First-principles data

| Crystal | Symmetry | System | Functional | Volume [Å3/atom] | expt. |
|---|---|---|---|---|---|
| linnaeite (Co3S4) | - | +2% biaxial strain in the (001) plane | DFT (PBEsol) | 14.1 | unstrained Co3S4 (Fd-3m): volume = 14.84 Å³/atom (diffraction) |
| Fe2Co3Ni | P3m1 | - | MACE-MPA-0 (machine-learned potential) | 11.4 | - |
| SnFe3 | Fm-3m | - | PET-OMat-S (machine-learned potential) | 13.6 | SnFe3 (P63/mmc): volume = 13.98 Å³/atom (diffraction) |
| CuNiCo | P3m1 | -0.75% biaxial strain in the (10-10) plane | PET-OMat-S (machine-learned potential) | 11.0 | - |
| Ba2Mn2Sb3Bi | I4mm | +1.5% biaxial strain in the (001) plane | DFT (PBE) | 31.8 | - |
| Mo6InAs | Pm-3 | - | DFT (PBE) | 16.0 | - |
| Sn4Cu2AuCo | P3m1 | at 1.5 GPa | CHGNet 0.3.0 (machine-learned potential) | 19.2 | - |
| Na2BaS2 | P-3m1 | - | DFT (PBEsol) | 26.4 | - |
| 27R-SiC | - | +1% biaxial strain in the (0001) plane | Tersoff (force field) | 10.0 | unstrained SiC (27-layer polytype, R3m): volume = 10.34 Å³/atom (diffraction) |
| Ge2ZrTiO8 | P-42m | - | SevenNet-l3i5+D3(BJ) (machine-learned potential) | 10.4 | - |
| Cd6S5Te | P3m1 | -2.25% biaxial strain in the (0001) plane | Stillinger-Weber (force field) | 25.4 | - |
| V2Nd2O7 | Fd-3m | -1.5% biaxial strain in the (001) plane | DFT (PBEsol) | 11.5 | - |
| ZrSi3C4 | P3m1 | - | DFT (r2SCAN) | 11.8 | - |
| AgAuSn8 | C222 | - | MACE-MPA-0 (machine-learned potential) | 26.3 | - |
| Cr3Si-type AlMo3 | - | -2.4% biaxial strain in the (001) plane | PET-OMAD-S (machine-learned potential) | 14.3 | - |
| alpha-LiBO2 | - | - | DFT (r2SCAN) | 9.3 | volume = 9.26 Å³/atom (diffraction) |
| ordered Ga0.5Al0.5N | P3m1 | - | DFT (PBEsol) | 10.9 | - |
| WTa2CN2 | Pm | +2.4% biaxial strain in the (010) plane | PET-MAD-S 1.6 (machine-learned potential) | 11.8 | - |
| rock-salt GaN | Fm-3m | - | GFN1-xTB (tight binding) | 11.0 | GaN (P63mc): volume = 11.52 Å³/atom (diffraction) |
| Sc2O3 | R-3c | -1% uniaxial strain along [1-100] | DFT (PBEsol) | 11.5 | unstrained Sc2O3 (Ia-3): volume = 11.92 Å³/atom (diffraction) |
| SnGe7 | R3m | - | DFT (PBEsol) | 24.3 | - |
| InTaO2 | P-6m2 | - | SevenNet-0 (machine-learned potential) | 15.1 | - |
| NbZrO4 | P-4m2 | -0.75% biaxial strain in the (001) plane | PET-MAD-S 1.6 (machine-learned potential) | 10.7 | - |
| Ga2Se2Te | R-3m | - | DFT-LDA | 22.4 | Ga2Se2Te (I41md): volume = 28.26 Å³/atom (diffraction) |
| ordered InSe0.75S0.25 | Pm-3m | - | DFT (r2SCAN) | 24.6 | - |
| Sn2NiCo2S2 | C2/m | +2% uniaxial strain along [001] | DFT (PBEsol) | 15.3 | - |
| LiBiGe2O6 | P4/mmm | - | DFT (PBE) | 10.9 | - |
| Ni3FeAg2O8 | R-3m | - | DFT-LDA | 10.0 | - |
| ZrTa5C6 | P2/m | -3% biaxial strain in the (001) plane | DFT (PBEsol) | 10.8 | - |
| ordered InP0.5As0.5 | P-4m2 | - | DFT (PBEsol) | 26.7 | - |
| alpha-quartz GeO2 | P3121 | - | DFT (PBEsol) | 13.6 | volume = 13.54 Å³/atom (298 K, diffraction) |
| beta-quartz SiO2 | - | -4.5% uniaxial strain along [1-100] | Tersoff (force field) | 14.1 | unstrained SiO2 (P6222): volume = 13.23 Å³/atom (diffraction) |